Calculated properties

1. Na2Mn3Cl8 in R-3m, O substituting for Cl (3-fold site), 1 in 16: DFT-PBEsol calculated largest spacing between adjacent energy levels near the Fermi level 1.081 eV, calculated energy separation between the highest filled and lowest empty states 0.000 eV
2. ordered Sn0.5Ge0.5Se2 in P-42c: PET-OMAD-S (machine-learned potential) formation enthalpy -0.24 eV atom⁻¹
3. Sr6PtBi2(10-10) surface in P-62m, 22.9 Å film: PET-OMat-S (machine-learned potential) surface energy per unit area 0.34 J m-2
4. ordered Sn0.5Ge0.5Se in Cm, neutral selenium vacancy (site 3 of 8), 48-atom cell, from the pure elements: DFT-PBEsol E_form 2.18 eV
5. TlPdF3 in Pm-3m, neutral fluorine vacancy, 40-atom cell: mTASK D(E) averaged from about 0.4 eV below to about 0.4 eV above EF 0.268 states/eV per atom
6. PtCuZn3 in C2/c, (001) surface, 4.3 Å film: DFT-PBEsol (remark: doubtful) D(E) averaged from about 0.2 eV below to about 0.2 eV above EF 0.383 states/eV per atom
7. Ba2V3O9 in P21, strontium atom occupying a barium lattice site (10-fold site), 1 in 4: PBEsol+DMFT maximum PM-phase persistent d-shell moment 0.993 μ_B, largest unscreened (instantaneous) d-shell local moment 1.578 μ_B
8. InGa6P7 in P1, neutral phosphorus vacancy (site 3 of 4), 28-atom cell, from the pure elements: DFT-HSE06 (remark: doubtful: it includes the strain energy of another functional's geometry) E_form 4.08 eV
9. Ir2CoZn in P4mm: DFT-PBEsol net magnetization 0.25 μ_B/atom
10. Rb2MnSe2 in Ibam, potassium atom occupying a rubidium lattice site, 1 in 12: r2SCAN+rVV10 (remark: not the ground state; doubtful: it includes the strain energy of another functional's geometry) substitutional energy 0.04 eV
11. Sr4RhAg2, (110) film, about 13 Å thick (on the ordered crystal's own axes), with Na for the outermost Sr: DFT (LDA) electron work function 2.30 eV
12. ScPd5Te in P4/mmm, phosphorus atom occupying a tellurium lattice site, 1 in 4: DFT-r2SCAN substitutional energy -0.48 eV
13. SrCu2O3 in Cmmm: DFT-r2SCAN D(E) averaged from about 0.4 eV below to about 0.4 eV above EF 0.305 states/eV per atom
14. ScZr4Co5 in P4/mmm: MACE-MPA-0 (machine-learned potential) wavenumber of the lowest-lying optical phonon at the Brillouin zone centre (negative if imaginary) 43.53 cm-1
15. Sr2CuGa in R3m: WC (remark: doubtful: it includes the strain energy of another functional's geometry) formation enthalpy -0.24 eV atom⁻¹
16. D019 WIr3, cadmium atom occupying a tungsten lattice site, 1 in 6: DFT-r2SCAN D(E) averaged from about 0.4 eV below to about 0.4 eV above EF 0.438 states/eV per atom
17. Cs2NaVF6 in R-3m, neutral fluorine vacancy (site 1 of 2), 40-atom cell: DFT-PBEsol max. displacement of host atoms 0.238 Å
18. CdHg3SSe3 in Amm2: DFT-r2SCAN θD from the mean sound velocity 153.4 K
19. ruthenium(IV) oxide in P42/mnm: MACE-MPA-0 (machine-learned potential) mean atomic volume 11.0 Å³ per atom [expt.: volume = 10.45 Å³/atom (diffraction)]
20. CaBi2O4(010) surface in Fdd2, 8.9 Å film: DFT-PBEsol EA 2.65 eV
21. CrCo5Ga4 in P4/mmm: PET-OMat-S (machine-learned potential) mean atomic volume 11.9 Å³ per atom
22. CrRh2 in P63/mmc, (10-10) surface, 4.6 Å film: DFT-PBEsol (remark: doubtful) D(E) averaged from about 0.2 eV below to about 0.2 eV above EF 1.284 states/eV per atom, spin polarization near the Fermi level 8.01 %, highest spin magnetic moment among all atomic sites 1.562 μ_B
23. CaPd2Ga3 in P6/mmm, tantalum atom occupying a calcium lattice site, 1 in 6: DFT-r2SCAN substitutional energy 2.85 eV
24. AgSn4Sb5 in I4/mmm: DFT-HSE06 (remark: doubtful: it includes the strain energy of another functional's geometry) formation enthalpy 0.09 eV atom⁻¹
25. MgZn2O3(10-10) surface in P-3m1, 5.2 Å film: HSE12s valence band maximum below the vacuum level 6.05 eV
26. Mn2GeBr6 in C2/m, 2D sheet, 1 layer: r2SCAN+rVV10 energy of cleavage 0.20 J m-2
27. IrNi2Sb6(11-20) surface in P-31m, 13.3 Å film: vdW-DF-cx (remark: doubtful: it includes the strain energy of another functional's geometry) surface energy per unit area 1.31 J m-2
28. MnFe2Co(110) surface in Pmm2, 5.7 Å film: DFT-r2SCAN (remark: doubtful) spin polarization near the Fermi level -54.76 %
29. CaAuBi2 in P4/nmm: PET-MAD-S 1.6 (machine-learned potential) polycrystalline shear modulus in the Voigt-Reuss-Hill approximation 16.10 GPa, E_Hill 43.51 GPa, elastic stiffness coefficient c11 75.60 GPa, elastic stiffness coefficient c12 38.95 GPa, elastic stiffness coefficient c13 36.75 GPa, elastic stiffness coefficient c33 63.93 GPa
30. ScSiSe3 in R-3, 2D sheet, 1 layer: rVV10 energy of cleavage 0.35 J m-2
31. ordered Sc0.5In0.5N in P3m1, germanium atom occupying a scandium lattice site (site 1 of 3), 1 in 9: DFT-PBEsol (remark: doubtful) net spin magnetisation per cell 0.125 μ_B, highest spin magnetic moment among all atomic sites 0.029 μ_B
32. MnFeS2 in P-4m2, 2D sheet, 2 layers: HSE06+D3(BJ) net magnetization 1.75 μ_B/atom